crystal  symmetry  system  functional  calculated energy band gap [eV]  expt.
orthorhombic NiCu  Pmmn  biaxial ε∥ = -0.75%, (001) plane  PBEsol  0.00  -
trigonal RhCo₂  P-3m1  -  r2SCAN+rVV10  0.00  -
vacancy-ordered double perovskite cesium tellurium chloride  -  (001) biaxial strain, ε∥ = +2%, ε⊥ = 0  r2SCAN  2.94  unstrained Cs2TeCl6 (Fm-3m): optical gap 2.51 eV (powder, optical absorption edge)
SnSi4C3Ge2  I-4m2  -  PBE  0.00  -
tetragonal K₂Na₂OI₂  I4/mmm  (001) biaxial strain, ε∥ = +3.6%, ε⊥ = 0  HSE06@PBE  2.93  -
hexagonal Li₄CuAsF₃  P6/mmm  under 4.5 GPa  TPSS  0.00  -
trigonal Ge₇Sn  P3m1  -  HSE06  0.00  Ge7Sn (alloy, Fd-3m): band gap 0.49 eV (film, 4 K, photoluminescence peak)
3C-silicon carbide  F-43m  +2% [001] uniaxial strain  HSE06@PBE  2.14  unstrained SiC (3C, F-43m): band gap 2.39 eV (298 K)